tetragonal germanium dioxide, neutral vacant Ge site (Va_{Ge}), 24-atom supercell, O-rich conditions
functional: PBEsol+D3(BJ)
remark: doubtful: it includes the strain energy of another functional's geometry
formation energy: 6.7 eV

NaCl-type gadolinium nitride, (001) surface plane, t_film = 9.8 Å
functional: DFT-LDA
average nearest-neighbor distance: 2.319 angstrom
film thickness (nucleus to nucleus): 7.231 angstrom
closest atom–atom distance: 2.304 angstrom

gallium arsenide, (110) surface plane, t_film = 18.4 Å
functional: GGA-PBEsol
valence band maximum below the vacuum level: 4.9 eV
experiment: ionisation energy = 5.47 eV ((110) face, 300 K, photoelectric threshold)

SnSiO4 in P-421m, (001) surface, 11.9 Å film
functional: PBE+D3
remark: doubtful: it includes the strain energy of another functional's geometry
γ_surf: 2.5 J m⁻²

ordered Al₀.₇₅In₀.₂₅P₀.₂₅As₀.₇₅ in Amm2, neutral antisite As on the In sublattice (As_{In}), supercell size: 32 atoms, reference: pure elements
functional: SevenNet-l3i5 (machine-learned potential)
formation energy: 1.1 eV

ordered W₀.₂₅Mo₀.₇₅N in P3̄m1, neutral vacant N site (Va_{N}) (next to 3 Mo and 3 W), supercell size: 32 atoms, reference: pure elements
functional: GGA-PBE
formation energy: 1.0 eV

Heusler AlCo₂V, (110) surface plane, t_film = 8.0 Å
functional: GGA-PBEsol
vacuum work function: 4.8 eV

CrFe3 in Fm-3m
functional: MEAM (force field)
mixing enthalpy (reference states: Cr and Fe, both in space group Im3̄m): 80.90 meV per atom

AlBNP in P3m1, Al-site Pb (Pb_{Al}), substituted fraction x = 1/9
functional: PBEsol+D3
calculated max. energy gap near EF: 0.744 eV
calculated ε(lowest unoccupied) − ε(highest occupied): 0.000 eV

Sn₂ZnNi in P3̄m1, at a (0001) biaxial strain of -2%
functional: GGA-PBE
a: 4.156 angstrom
unit-cell edge length c: 5.140 angstrom

ordered In₀.₅Ga₀.₅P₀.₅Sb₀.₅ in P3m1, (112̄0) surface plane, t_film = 4.3 Å
functional: PBE+D3(BJ)
conduction band minimum below the vacuum level: 3.6 eV

hafnium silicate in P2₁/m
functional: MACE-MPA-0 (machine-learned potential)
average volume per atom: 11 Å3/atom
experiment: HfSiO4 (I41/amd): volume = 10.73 Å³/atom (diffraction)

calcium magnesium silicide in Pnma
functional: GGA-PBE
remark: doubtful: it includes the strain energy of another functional's geometry
enthalpy of formation: -0.5 eV atom⁻¹

monteponite (cadmium oxide), (110) surface plane, t_film = 5.1 Å
functional: GGA-PBEsol
remark: doubtful: it includes the strain energy of another functional's geometry
γ_surf: 1.4 J m⁻²
experiment: CdO (Fm-3m): mean surface energy = 0.5 J/m² (rough surface enthalpy from heat of dissolution of powder, heat of solution calorimetry)

YCeAg₂Se₄ in C2/m, neutral vacant Ce site (Va_{Ce}), supercell of 32 atoms
functional: GGA-PBEsol
mean outward NN displacement Δr around the defect: -0.122 angstrom
maximum host-atom displacement Δr_max: 1.004 angstrom

ordered Si₀.₂₅Ge₀.₇₅S₂ in C2, neutral vacant S site (Va_{S}) (site 1 of 4), supercell size: 24 atoms, reference: pure elements
functional: PET-OMat-S (machine-learned potential)
formation energy: 1.3 eV

2H epsilon-gallium selenide, neutral vacant Se site (Va_{Se}) (site 1 of 2), supercell of 32 atoms
functional: HSE06@PBE
remark: doubtful
calculated max. energy gap near EF: 0.664 eV
experiment: undoped GaSe (layered bulk, P-6m2): band gap = 2.1 eV (photoluminescence)

ordered Pb₃Cd₀.₅Hg₀.₅SeTe₃ in Imm2
functional: GFN1-xTB (tight binding)
modulus of rigidity (Hill average): 35.23 GPa
modulus of elasticity (Hill average): 91.97 GPa
maximum zone-centre vibrational frequency of the computational cell: 167.2 cm^-1
mixing energy relative to Pb₃HgSeTe₃ and Pb₃CdSeTe₃ in the Amm2 structure: -0.742 meV per atom
polycrystalline Poisson's ratio ν (Hill average): 0.305
longitudinal acoustic velocity (polycrystalline average): 3.743 km s⁻¹

hexagonal diamond tin in P6₃/mmc
functional: r2SCAN+SOC
N(E) within ~0.2 eV of EF: 0.029 states/eV per atom

TaW2, (10-10) film, about 8 Å thick ({211} on the underlying cubic axes), with Mo for the outermost W
functional: GGA-PBEsol
N(E) within ~0.2 eV of EF: 0.934 states/eV per atom

LiNbO3-type magnesium metasilicate
functional: PBEsol+D3(BJ)
remark: doubtful: it includes the strain energy of another functional's geometry
enthalpy of formation: -2.8 eV atom⁻¹
experiment: MgSiO3 (enstatite, Pbca): formation enthalpy = -1548.9 kJ/mol (298 K)

ordered MnSe₀.₇₅Te₀.₂₅ in Amm2
functional: PBE+D3(BJ)
enthalpy of formation: -0.3 eV atom⁻¹

ordered Cs₀.₂₅K₀.₇₅Cl₀.₅I₀.₅ in I4/mmm
functional: GGA-PBEsol
mass density: 2.944 g/cm3
average nearest-neighbor distance: 3.379 angstrom
a: 6.811 angstrom
unit-cell edge length c: 13.98 angstrom
K–neighbour distance averaged over the 6 closest atoms: 3.419 angstrom
Cs–neighbour distance averaged over the 6 closest atoms: 3.490 angstrom

zirconium silicon sulfide in P4/nmm, neutral B in an interstitial position (Bᵢ), supercell size: 24 atoms, reference: pure elements
functional: DFT-LDA
formation energy: 3.3 eV